DFT results

compound  symmetry  system  theory  remark  result  lab value
trigonal ZnSb4Te7  #164  -  rev-vdW-DF2  -  volume 31.1 Å³ per atom  -
rhombohedral Ti2V3Fe  #166  -  DFT-HSE06  -  lowest q = 0 optical phonon frequency ν_opt (minus sign if imaginary) 157.0 cm-1  -
Cd3S2Te  Cm  P1 order  DFT (LDA)  doubtful: it includes the strain energy of another functional's geometry  heat of formation -0.52 eV/atom  -
triclinic CaLa3Rh2Si2  #1  -  DFT-r2SCAN  -  heat of formation -0.77 eV/atom  -
trigonal FeNiSe  #164  using the FeNiTe cell parameters  PBEsol+DMFT  -  largest long-lived d-shell local moment in the paramagnetic state 2.461 μ_B; max. d-shell μ_inst 2.696 μ_B  -
SrBr2  R-3m  -  r2SCAN+D3(BJ)  -  bulk modulus K 15 GPa  -
trigonal KNaZnCdSbAs  #156  -  mTASK  -  effective mass of electrons 0.09 m0  -
trigonal Mo2CrTaN4  #164  using the Mo2CrRuN4 cell parameters  DFT-HSE06  -  bulk modulus K 393 GPa  -
tetragonal Mn3Fe3Co2Ni2  #99  -2.25% (001) biaxial strain  MEAM (force field)  -  energy difference ΔE with respect to the unstrained lattice 7.955 meV per atom; average in-plane normal stress (+ tensile, − compressive) -5.146 GPa  -
monoclinic LaVO3  #12  -  DFT-r2SCAN  doubtful: the gap is so narrow that the bands may be crossed or inverted  calculated lowest direct bandgap 0.499 eV  -
S  P21/c  -3.6% uniaxial strain along [001]  rev-vdW-DF2  -  volume 24.4 Å³ per atom  unstrained S (Fddd): volume 25.78 Å³/atom (diffraction)
tetragonal Ag5Li3  #123  +0.5% (110) biaxial strain  PET-MAD-S 1.6 (machine-learned potential)  -  volume 17.8 Å³ per atom  -